First-principles data

1. ordered ZnS0.6Se0.2Te0.2 [R3m, no. 160], -3.6% biaxial strain in the (0001) plane: GGA-PBE calculated band gap 0.00 eV
2. ordered WS1.5Se0.5 [P3m1, no. 156], -2.4% biaxial strain in the (0001) plane: PBE0@PBE calculated band gap 1.97 eV
3. α-NaOH [Cmcm, no. 63], at 6 GPa: GLLB-SC calculated band gap 7.79 eV
4. SrLuCuS3 [Cmcm, no. 63]: GGA-PBEsol calculated band gap 1.15 eV
5. diamond (C): HSE06@PBE calculated band gap 5.28 eV; vs lab value: band gap = 5.5 eV (diamond)
6. Cu3Au-type MnPt3, spins alternating (001) planes: GGA-PBE calculated band gap 0.00 eV
7. TaSi3C2Ge2 [Cmm2, no. 35]: AM05 calculated band gap 0.00 eV
8. hexagonal ZnTe [P6_3mc, no. 186], at 4 GPa: GW (G0W0 from PBE) calculated band gap 2.51 eV; vs lab value: ZnTe (P63mc): band gap = 2.3 eV (nanostructure, micro-photoluminescence of single nanowires at room temperature)
9. Cu2CN2 [I4/mmm, no. 139]: WC calculated band gap 0.32 eV
10. ordered In0.5Al0.5P0.5As0.5 [Pmm2, no. 25], -1.2% biaxial strain in the (001) plane: revPBE calculated band gap 0.99 eV
11. ordered TiSi0.5Ge0.5 [C2/m, no. 12], +1% biaxial strain in the (001) plane: revPBE calculated band gap 0.00 eV
12. Hg6SeTe5 [P3m1, no. 156]: HSE06 calculated band gap 0.00 eV
13. cubic perovskite CsPbF3, +2% biaxial strain in the (001) plane: GGA-PBE calculated band gap 2.93 eV
14. Nb3Co3Ge2Si [P-62m], -3% biaxial strain in the (10-10) plane: LDA calculated band gap 0.00 eV
15. rock salt SnP [Fm-3m, no. 225]: vdW-DF-C09 calculated band gap 0.00 eV
16. ordered W0.5Mo0.5S1.5Se0.5 [P3m1, no. 156], -1% biaxial strain in the (0001) plane: PBE+D3(BJ) calculated band gap 0.75 eV
17. GeF2 [P2_12_12_1, no. 19], +1.5% uniaxial strain along [001]: HSE06@PBE calculated band gap 5.17 eV
18. ordered Hf0.5Zr0.25Ti0.25S2, sheet: GGA-PBE calculated band gap 0.71 eV
19. YBr [P-3m1, no. 164]: rVV10 calculated band gap 0.00 eV
20. SnSi7 [P-43m]: GW (G0W0 from PBE) calculated band gap 0.63 eV
21. ordered Sn0.5Si0.5O2 [Fmmm, no. 69], on the lattice of GeSiO4: HSE06@PBE calculated band gap 4.37 eV
22. GeZrO3 [Pm-3m, no. 221]: GGA-PBEsol calculated band gap 1.40 eV
23. W2Se3Te [P3m1], +2% biaxial strain in the (0001) plane: HSE06@PBE calculated band gap 1.11 eV
24. ordered Sn0.5Ge0.5O2 [P-42_1m, no. 113]: GGA-PBEsol calculated band gap 0.99 eV